Computed values

Formula, Space group, Case, measured, Functional, Remark, Result
YInP2, P3m1, "gap: HSE06, wavelength: 589, thickness: 500", -, "an independent-particle absorption spectrum (r2SCAN+rVV10, shifted to HSE06's gap)", -, calculated absorption onset relative to the band gap 0.37 eV; polarization anisotropy of the absorption onset 0.33 eV; absorption coefficient at 589 nm 16.10 per μm; maximum theoretical power conversion efficiency (PCE) of a solar absorber layer 500 nm thick 21.1 %; index of refraction n for 589 nm light 4.80; birefringence at 589 nm 0.504
CaCl, P4/nmm, -, -, DFT (r2SCAN), -, density 1.86 g/cc; energy relative to competing phases 197 meV atom⁻¹; energy of cohesion 3.54 eV/atom; density of states at the Fermi energy 0.38 per eV per atom
NaNb3O8, Cm, -, -, DFT (r2SCAN), -, optical dielectric constant calculated with r2SCAN 4.84
Tl3(TeO3)F, R3, -, -, DD-r2SCANH with spin-orbit coupling, -, "bandgap difference (lowest direct − fundamental, DD-r2SCANH) 0.18 eV"
Ba2GaH6(BH4), R3m, -, -, DFT-PBE, -, V/N 11.3 A^3/atom
MgAlS4, P-1, -, -, DFT (r2SCAN), -, V/N 18.0 A^3/atom
SrAlSi, P-6m2, -, -, DFT (r2SCAN), -, net spin moment 0.00 μB/atom
HfS2, R-3m, -, -, hybrid DFT (HSE06), -, calculated lowest direct bandgap 2.96 eV
LiSnAsTe, Pca2_1, -, -, "r2SCAN, of the electrons alone, at long wavelengths", -, refraction index 2.919; Δn 0.406
WP2, Cmc2_1, -, -, DFT (r2SCAN), -, phonon contribution to the resistivity at T = 300 K along the best-conducting axis 26.28 μΩ cm; ratio of the resistivity along the least conductive direction to that along the most conductive 1.79; phonon-limited resistivity at 77 K from the Ziman formula (r2SCAN) 2.99 μΩ cm; phonon-limited (1/ρ)(dρ/dT) at T = 300 K from r2SCAN 0.42 % per K; Drude momentum relaxation time at T = 300 K calculated with r²SCAN 25.8 fs; r2SCAN plasma frequency 2.37 eV
Ag2ScInF12, P-1, -, -, r2SCAN+rVV10, -, formation energy from the elements -2.35 eV/atom
Li3LuF6, C2/m, -, -, DFT (r2SCAN), -, ε_∞ 2.11
NaY(IO3)4, Cc, -, -, hybrid DFT (HSE06), -, calculated lowest direct bandgap 4.64 eV
AsTeI, P-3m1, -, -, "r2SCAN+rVV10 with independent particles and HSE06's gap, where absorption reaches 1 per μm", "by direct transitions alone, 0.18 eV above the indirect gap", optical absorption edge taken at α = 1 μm⁻¹ 1.50 eV
Mg4ReN5, I4/m, -, -, r2SCAN+rVV10, -, electron effective mass 0.42 m_0
LiFe2Rh2P12, C2/m, -, -, DFT (r2SCAN), -, density 4.72 g/cc; energy relative to competing phases 12 meV atom⁻¹; energy of cohesion 4.21 eV/atom; density of states at the Fermi energy 0.20 per eV per atom
Ag2W2O7, P-1, -, -, hybrid DFT (HSE06), -, calculated lowest direct bandgap 3.73 eV
Ti2GeN, P6_3/mmc, -, -, DFT-PBEsol, -, V/N 12.5 A^3/atom
TeCl6, R-3, -, -, hybrid DFT (HSE06), -, calculated lowest direct bandgap 2.32 eV
CaYCuAs2, R3m, -, -, DFT (r2SCAN), -, formation energy from the elements -1.27 eV/atom
Pb2Ta3S6, P-3m1, -, -, DFT (r2SCAN), -, degree of current spin polarization (negative when minority-spin dominated) 0.0 %; smallest unscreened plasma frequency for any polarisation direction 0.71 eV; intraband plasma frequency maximised over crystal directions 5.15 eV; ρ_0λ 19.4 10⁻¹⁶ Ω m²; ρλ along the best axis 13.2 10⁻¹⁶ Ω m²; resistivity times electron mean free path along the axis where the product is largest 348.7 10⁻¹⁶ Ω m²
Sr4H4I3Br, P4mm, -, -, r2SCAN+rVV10, -, calculated lowest direct bandgap 3.70 eV
Tl4CaF6, R-3c, -, -, "r2SCAN, of the electrons alone, at long wavelengths", -, refraction index 1.850; Δn 0.002
ThAuBi, P-6m2, -, -, r2SCAN+rVV10, -, density 13.35 g/cc; energy relative to competing phases 266 meV atom⁻¹; energy of cohesion 4.70 eV/atom; density of states at the Fermi energy 0.23 per eV per atom
antiperovskite Dy3InN, -, -, -, DFT (r2SCAN), -, density 9.30 g/cc; density of states at the Fermi energy 0.37 per eV per atom
Rb2BaHg2F4, Cmmm, -, -, r2SCAN+rVV10, -, density 5.75 g/cc; energy of cohesion 3.47 eV/atom
Zn4Te5, C2, -, -, r2SCAN+rVV10, -, V/N 29.1 A^3/atom
spinel CdIn2Se4, Fd-3m, -, "CdIn2Se4 (P-42m): smallest direct gap = 1.72 eV (photocurrent spectral response in a photoelectrochemical cell), density = 5.54 g/cm³ (direct experimental density, not x-ray)", hybrid DFT (HSE06), -, calculated lowest direct bandgap 1.21 eV; density 5.85 g/cc; energy relative to competing phases 36 meV atom⁻¹
NaPd2H2, I4/mmm, -, -, isotropic Eliashberg theory in r2SCAN, -, superconducting transition temperature from isotropic Eliashberg theory 5.0 K
K2SnI4, C2/m, -, -, r2SCAN+rVV10, -, net spin moment 0.00 μB/atom
KTeO2F, Cc, -, -, DFT (r2SCAN), -, density 3.87 g/cc; energy of cohesion 3.66 eV/atom
Cs2SnTe5, I4/mcm, -, -, hybrid DFT (HSE06), -, calculated lowest direct bandgap 1.27 eV